Computed values

Formula; Symmetry; System; Functional; Remark; Result; experimental value
AlGaS2; Cm; on the lattice of AlGaSe2; rVV10; -; average electron effective mass 0.22 m₀; -
rhombohedral Ba6Ni5O15; R32, no. 155; at 6 GPa; r2SCAN; -; "cell parameter a 9.747 angstrom; length of lattice vector c 12.58 angstrom; density ρ 6.533 g cm⁻³; nearest-neighbor distance averaged over all atoms 2.013 angstrom; shortest Ba nearest-neighbour distance 2.516 angstrom; longest Ba bond length in the first coordination shell 2.965 angstrom"; Ba6Ni5O15 (R32) at ambient pressure: a = 9.889, c = 12.867 Å
monoclinic La4Li4SiGe3; C2, no. 5; -; PET-MAD-S 1.6 (machine-learned potential); -; formation energy per atom -0.54 eV atom⁻¹; -
Ge4SnSe2Te3; R3m; -; r2SCAN; -; volume per atom 27.0 A^3/atom; -
monoclinic Ni3SbI3; Pm, no. 6; -; PBEsol; -; volume per atom 23.9 A^3/atom; -
L10 FePt; P4/mmm, no. 123; -; TPSS; -; magnetic moment 1.68 μB per atom; net moment 1.7 μB/atom
cubic MnIr2Si; Fm-3m, no. 225; -; HSE06; doubtful: it includes the strain energy of another functional's geometry; formation energy per atom -0.65 eV atom⁻¹; -
rhombohedral Zn2In3AlO8; R-3m, no. 166; -; PBEsol; -; volume per atom 11.9 A^3/atom; -
rhombohedral BSiAsN4; R3, no. 146; on the lattice of BSiPN4; r2SCAN; -; theoretical bandgap 5.01 eV; -
Mg2CdZnS4; P3m1; -; PBEsol+D3(BJ); -; hole effective mass m_h* harmonically averaged over directions 0.534 m₀; -
AuCu3-type YTl3; Pm-3m; on the lattice of UTl3; HSE06; -; theoretical bandgap 0.00 eV; unstrained YTl3 (L1_2, Pm-3m): band gap 0 eV (a metal, no gap)
tetragonal Ti3Ru2Ir; I4/mmm, no. 139; +1.2% biaxial strain in the (001) plane; PBEsol; -; "density of electronic states g(E) within roughly 0.4 eV on either side of the Fermi level 0.899 states/eV per atom; E_strained − E_unstrained 4.293 meV atom⁻¹; mean biaxial stress (tension positive) 4.314 GPa"; -
HfTiPt9In; I4/mmm; at 8 GPa; PBEsol; -; volume per atom 15.0 A^3/atom; -
trigonal ScAlSi2; P-3m1, no. 164; on the lattice of YAlSi2; r2SCAN; -; compression modulus 57 GPa; -
PtAgIr6; P4/mmm; -; LDA; doubtful: it includes the strain energy of another functional's geometry; formation energy per atom 0.28 eV atom⁻¹; -
LaCoIr; Imma; at 20 GPa; HSE06; -; volume per atom 15.5 A^3/atom; -
Zr6PdGa; Pm-3; -; r2SCAN; -; density of electronic states g(E) within roughly 0.2 eV on either side of the Fermi level 1.113 states/eV per atom; -
KZnCoH6; P312; at 15 GPa; r2SCAN; doubtful: the cell's symmetry or starting geometry may have kept it from a lower structure; volume per atom 7.8 A^3/atom; -
Sn2PbCdSe4; Cmmm; -; vdW-DF-cx; without LO-TO splitting; top zone-centre optical mode 147 cm-1; -
trigonal NbWCN; P3m1, no. 156; -; PET-MAD-S 1.6 (machine-learned potential); -; formation energy per atom -0.43 eV atom⁻¹; -
rhombohedral Pd2NiSn4; R-3m, no. 166; +1.5% uniaxial strain along [1-100]; r2SCAN; doubtful: the k-mesh, or the interpolation on it, may be too coarse; "length of lattice vector c 27.58 angstrom; shortest Pd nearest-neighbour distance 2.594 angstrom; longest Pd bond length in the first coordination shell 2.918 angstrom"; -
ZrPt4Se8Te2; P3m1; on the lattice of VPt4Se8Te2; LDA; -; density of electronic states g(E) within roughly 0.4 eV on either side of the Fermi level 0.329 states/eV per atom; -
Ca2LaInS4; Imma; Imma order with 62% unlike pairs; HSE06; doubtful: it includes the strain energy of another functional's geometry; ΔE vs. P2/m order 10.19 meV atom⁻¹; -
HgGeS; P3m1; -; LDA; -; median of the energy distribution of optical transitions 2.914 eV; -